crystal, symmetry, system, functional, remark, result, observed
half-Heusler GaLiSi, -, -, PBEsol, without LO-TO splitting, highest optical phonon frequency at Γ 358 1/cm, -
hexagonal Li3Sb, P63/mmc, -, GLLB-SC, -, calculated electronic band gap 1.31 eV, "band gap 1.0 eV (hexagonal, n-type)"
Cu, Fm-3m, at 3 GPa, PBEsol, -, volume 11.2 A^3/atom, Cu (Fm-3m) at ambient pressure: volume 11.81 Å³/atom (diffraction)
Ga2AlAs3, I-4m2, -, PW91, -, hole effective mass (harmonic mean over directions) 0.128 m_0, -
face-centered cubic Li, -, -, r2SCAN, doubtful, intrinsic resistivity at 300 K 8.9 μΩ·cm, "Li (Im-3m): resistivity 9.28 μΩ cm (polycrystal, 293 K, handbook value)"
ZrHfCo4Si4, #65, -, PBEsol, -, crystallographic density Dx 7.858 g/cm³; average nearest-neighbor distance 2.346 Å; unit-cell parameter a 5.228 Å; lattice constant b 9.552 Å; lattice parameter c 5.228 Å; mean Hf–neighbor distance (16 nearest neighbors) 2.940 Å, -
Li2KSb, #225, -, r2SCAN+D3(BJ), -, volume 22.5 A^3/atom, -
TaIrRh2, P4/mmm, -, PET-OMAD-S (machine-learned potential), -, c44 206.7 GPa; ν (Hill average) 0.246; polycrystalline longitudinal sound velocity 5.513 km s⁻¹; vt (polycrystal) 3.199 km s⁻¹; elastic-constant Debye temperature TD 435.0 K, -